Within DFT (PBE), ZnGaInO4 (R3m) (uniaxial strain ∥ [11-20]: +2.4%, transverse dimensions constant) is found to have an energy difference ΔE with respect to the unstrained lattice of 4.492 meV atom⁻¹ and a σ (uniaxial, tension positive) of 5.172 GPa.

Within r2SCAN+rVV10, Cr2PBr2I (Pmm2) (sheared by +4.5% between the [100] and [001] axes) is found to have a net magnetization of 1.00 μ_B/atom.

ZrCo2PbO6 (P4/mmm) was studied in DFT (PBEsol), where its formation energy from the elements equals -1.58 eV per atom.

Within PET-OMat-S+D3(BJ) (machine-learned potential), InP is found to have a V/N of 25.6 Å3/atom. In the lab, it shows a volume of 25.27 Å³/atom (diffraction).

Within MACE-MPA-0+D3(BJ) (machine-learned potential), AlGaCu2O4 (P-3m1) (-3% (0001) biaxial strain, out-of-plane dimension fixed) is found to have an energy difference ΔE with respect to the unstrained lattice of 22.14 meV atom⁻¹ and an average of the two in-plane principal stresses (tension taken as positive) of -12.24 GPa.

Within PET-OMAD-S (machine-learned potential), GaIn2Sb3 (I-4m2) is found to have an elastic constant C44 of 29.79 GPa, a VRH Poisson's ratio of 0.285, a hardness (Vickers, empirical estimate) of 3.338 GPa, a speed of sound (longitudinal, polycrystalline) of 3.608 km/s, a polycrystalline transverse sound velocity of 1.977 km/s and a θ_D from elastic constants of 205.6 K.

Within SevenNet-0 (machine-learned potential), NbTaLi2O6 (R-3) (+2% uniaxial deformation along [1-100]) is found to have an energy difference ΔE with respect to the unstrained lattice of 2.414 meV atom⁻¹ and a σ (uniaxial, tension positive) of 3.531 GPa.

Within SCAN, PbCdAs2 (P-4m2) (remark: doubtful) is found to have a D(E) averaged from about 0.2 eV below to about 0.2 eV above E_F of 0.136 states/eV per atom.